DFT results

Compound  Symmetry  System  Method  Remark  Result  measured
Sc2BiSb  P3m1  2 + 2 superlattice  DFT-PBEsol  -  formation energy -0.85 eV atom⁻¹  -
WCo4Cu  F-43m  -  DFT (r2SCAN)  doubtful: a missing or small moment may come from starting with too little spin, or none  volume per atom 11.2 A^3/atom  -
perovskite-type RbNbO₃  Amm2, #38  -  SevenNet-l3i5 (machine-learned potential)  -  volume per atom 14.5 A^3/atom  volume = 13.63 Å³/atom (300 K, diffraction)
orthorhombic Mg₄ZnSiAl₄  Pmma, #51  superlattice with 2/2 periodicity  PET-OMAD-S (machine-learned potential)  -  volume per atom 17.9 A^3/atom  -
D022 NbAl3  I4/mmm  -  RPA@r2SCAN  -  formation energy -0.46 eV atom⁻¹  -
orthorhombic In₂BrCl  Pmmn, #59  superlattice with 4/4 periodicity  hybrid DFT (HSE06)  -  calculated bandgap 1.56 eV  -
DyCo2BC  I4mm  -  DFT-PBEsol  -  net spin moment 0.97 μB/atom  -
rhombohedral BaZnO₂  R3̄m, #166  -  RS-DDH  -  calculated bandgap 4.93 eV  -
tetragonal Fe₂CoNi₄W  P4/mmm, #123  superlattice with 2/2 periodicity  EAM (force field)  -  volume per atom 11.5 A^3/atom  -
trigonal Mg₂Ag₃In  P3̄m1, #164  -  DFT (r2SCAN)  -  volume per atom 18.5 A^3/atom  -
UAsS  P4/nmm  -  DFT (r2SCAN)  -  volume per atom 21.3 A^3/atom  volume = 20.41 Å³/atom (diffraction)
tetragonal MoCo₃Pt₄  I4/mmm, #139  -  DFT (r2SCAN)  -  formation energy -0.17 eV atom⁻¹  -
ScTiRuCo  P4mm  -  DFT-PBEsol  -  formation energy -0.53 eV atom⁻¹  -
orthorhombic Cs₂Tl₂NiPdSe₄  Pmm2, #25  superlattice with 1/1 periodicity  r2SCAN+rVV10  -  volume per atom 28.9 A^3/atom  -
PbAt₂  -  ultrathin sheet, 2L, θ = 180°, At atop At  PBEsol+SOC  -  EA 4.30 eV  -
tetragonal Ti₂TaMoCu₂  P4mm, #99  superlattice with 1/1 periodicity  MS0  doubtful: it includes the strain energy of another functional's geometry  formation energy -0.17 eV atom⁻¹  -
trigonal CMo₂  P3̄m1, #164  -  DFT (r2SCAN)  -  formation energy -0.10 eV atom⁻¹  CMo2 (phase not stated): formation enthalpy = -10.9 kcal/mol (298 K)
orthorhombic RbKNb₂O₆  Amm2, #38  superlattice with 2/2 periodicity  hybrid DFT (HSE06)  -  mean bond length at the Rb site for 12-fold coordination 2.884 Å  -
monoclinic GeSSe  C2/m, #12  -  r2SCAN+D3(BJ)  -  CBM effective mass 0.56 m0  -
MoP2  Cmc21  -  DFT-PBEsol  -  formation energy -0.63 eV atom⁻¹  -
NiTe  -  ultrathin sheet, bilayer, one layer rotated by 180°, Te over deeper-lying Te  HSE06+D3(BJ)  -  density of states N(E) averaged over approximately E_F ± 0.2 eV 0.563 states/eV per atom  -
MoWFe6  C2/m  2 + 2 superlattice  DFT-PBEsol  -  volume per atom 11.9 A^3/atom  -
rhombohedral Hf₂Au₂InGa  R3m, #160  superlattice with 1/1 periodicity  DFT (r2SCAN)  -  G_VRH 58.92 GPa; Hill-averaged Young's modulus 153.8 GPa; isotropic Poisson ratio (VRH) 0.305; polycrystalline longitudinal elastic wave velocity v_l 4.135 km s⁻¹; transverse elastic wave velocity in the polycrystal 2.188 km s⁻¹; elastic-constant Debye temperature T_D 263.8 K  -
trigonal SrCaAg₂As₂  P3̄m1, #164  -  DFT (r2SCAN)  -  G_VRH 33.81 GPa; Hill-averaged Young's modulus 84.92 GPa; C11 135.7 GPa; C12 56.30 GPa; C13 26.18 GPa; C33 71.65 GPa  -